Computed values

NbSiC₂ [No. 186]
functional: GGA-PBE
lowest optical phonon at the zone centre (negative if imaginary): 71.74 cm⁻¹

Rh-Al compound RhAl₃ [No. 221], neutral aluminum-site vacancy, 32-atom supercell, Al-rich conditions
functional: GGA-PBE
remark: doubtful: it includes the strain energy of another functional's geometry
formation energy: 0.09 eV

(110) half-Heusler titanium cobalt antimonide surface, film 8.3 angstroms in thickness
functional: GGA-PBE
electron affinity: 4.07 eV

Ga₂Al₂AsSb₃ [No. 160], antimony-site tin (site 3 of 3), 16.7% Sn substitution
functional: GGA-PBEsol
lattice constant a: 4.244 Å
lattice constant c: 42.31 Å
mean distance from the doped site to its 4 nearest neighbours: 2.681 Å
change in volume per atom: 0.036 %

TiRuGe (titanium ruthenium germanide) [No. 129], (001) surface, film 12.1 angstroms in thickness
functional: GGA-PBE
work function: 3.84 eV

Ta₃CN₂ [No. 38]
functional: r²SCAN
remark: doubtful: it includes the strain energy of another functional's geometry
formation energy: -1.04 eV/atom

(010) GeSi₂C₂Sn surface [No. 8], film 6.9 angstroms in thickness
functional: r²SCAN
theoretical band gap: 0.38 eV

GeSb₂Se₂Te₂ [No. 160], neutral interstitial lithium, 28-atom supercell, referenced to the pure elements
functional: DFT-LDA
remark: doubtful: it includes the strain energy of another functional's geometry
formation energy: -1.32 eV

ThPd2H2 [P6/mmm], (11-20) surface, 9.2 Å film
functional: r²SCAN
theoretical band gap: 0.00 eV

Mg₂HgZnO₄ (magnesium mercury zinc oxide) [No. 38], neutral zinc on the mercury site, 32-atom supercell, referenced to the pure elements
functional: r²SCAN
formation energy: -2.90 eV

Al-Rh-Co compound AlRhCo₂ [No. 47], (110) surface, film 4.2 angstroms in thickness
functional: GGA-PBEsol
density of states within about 0.2 eV of the Fermi level: 1.028 states/eV per atom
spin polarisation near the Fermi level: -54.09 %
largest spin moment on one atom: 1.561 μB

ordered InP₀.₂₅As₀.₇₅ [No. 38]
functional: GGA-PBEsol
theoretical band gap: 0.00 eV

cesium tetrabromopalladate (Cs₂PdBr₄) [No. 123], bromine-site sulfur, substituted fraction x = 1/16
functional: GGA-PBEsol
net spin moment of the cell: 1 μB
largest spin moment on one atom: 0.430 μB

ordered Si₀.₅Ge₀.₅ [No. 44], germanium-site carbon, doped at 1 in 16, biaxially strained by -1.2% in the (110) plane
functional: GGA-PBE
theoretical widest gap near the Fermi level: 0.356 eV
theoretical gap between filled and empty levels: 0.356 eV
experimental value: Si0.5Ge0.5 (alloy, amorphous): optical gap = 1.45 eV (film, hydrogenated a-Si,Ge:H, about 50 at.% Ge, glow discharge, Tauc plot)

HfSnO₄ (hafnium tin oxide) [No. 11], (100) surface, film 11.3 angstroms in thickness
functional: TPSS
theoretical smallest direct gap: 2.333 eV

spinel cadmium aluminum sulfide, sulfur-site arsenic, 6.25% As substitution
functional: HSE
theoretical widest gap near the Fermi level: 1.659 eV
theoretical gap between filled and empty levels: 0.000 eV
largest spin moment on one atom: 0.308 μB
experimental value: undoped CdAl2S4 (tetragonal, I-4): band gap = 4.2 eV (approximate)

Al₃Ga₃Sb₂As₄ [No. 156]
functional: GGA-PBEsol
density: 4.628 g/cm³
mean distance to the nearest neighbour: 2.493 Å
lattice constant a: 4.130 Å
lattice constant c: 20.24 Å
mean distance from Ga to its 4 nearest neighbours: 2.532 Å
mean distance from Al to its 4 nearest neighbours: 2.530 Å

ordered Cd₀.₂₅Hg₀.₇₅I₂ [No. 25]
functional: MACE-MPA-0+D3(BJ) (machine-learned potential)
volume: 40.3 Å³/atom

coloradoite (mercury(II) telluride), (110) surface, film 7.1 angstroms in thickness
functional: GGA-PBEsol
ionization potential: 5.01 eV
experimental value: HgTe (F-43m): ionisation energy = 5.5 eV (photoelectric threshold)

Mg₆GaSb (magnesium gallium antimonide) [No. 25], antimony-site tin, substituted fraction x = 1/4
functional: r²SCAN
lattice constant a: 5.045 Å
lattice constant b: 6.185 Å
lattice constant c: 5.520 Å
mean distance from the doped site to its 12 nearest neighbours: 3.133 Å
change in volume per atom: -0.230 %

SbNiO₃ [No. 146]
functional: DFT-LDA
largest spin moment on one atom: 1.309 μB

Pb2Sn2Te3Se [I4/mmm]
functional: SCAN
remark: doubtful: it includes the strain energy of another functional's geometry
formation energy: -0.32 eV/atom

InGaAlN3 [P3m1], (11-20) surface, 4.9 Å film
functional: HSE06@PBE
ionization potential: 6.04 eV

WSe2, neutral Se vacancy in a sheet, 36-atom cell, Se-rich
functional: GGA-PBE
formation energy: 2.68 eV

ZrN [P63/mmc], (10-10) surface, 5.5 Å film
functional: GGA-PBE
surface energy: 1.94 J/m2

Na₂AgCuO₄ (sodium silver copper oxide) [No. 6], neutral copper on the silver site, biaxial ε_∥ = +0.5%, (100) plane in the ordered lattice's basis, cell size 32 atoms, μ_i at pure-element values
functional: MACE-MPA-0 (machine-learned potential)
formation energy: -1.42 eV

(112̄0) wurtzite aluminum monophosphide surface, film 9.7 angstroms in thickness
functional: PBEsol+D3
theoretical band gap: 1.86 eV
experimental value: bulk AlP (F-43m): band gap = 2.45 eV (300 K, indirect absorption edge)

lithium gallium disulfide (LiGaS₂), (112̄0) slab, film thickness ~8 Å, plane indexed on the ordered lattice, O replacing the outermost S atoms
functional: PBE0@PBE
theoretical band gap: 4.16 eV

Rh [Fm-3m], neutral N interstitial, 27-atom cell, from the pure elements
functional: PET-OMat-S (machine-learned potential)
formation energy: 1.43 eV

Cu₂InGaO₄ (copper indium gallium oxide) [No. 164], gallium-site tin, substituted fraction x = 1/4
functional: GGA-PBE
substitution energy: 1.10 eV

CdHgSTe [No. 160]
functional: GGA-PBEsol
volume: 29.5 Å³/atom

W₂MoS₅Se [No. 8], 2D sheet, 2-layer-thick film
functional: PBE+D3(BJ)
remark: doubtful
electron affinity: 4.15 eV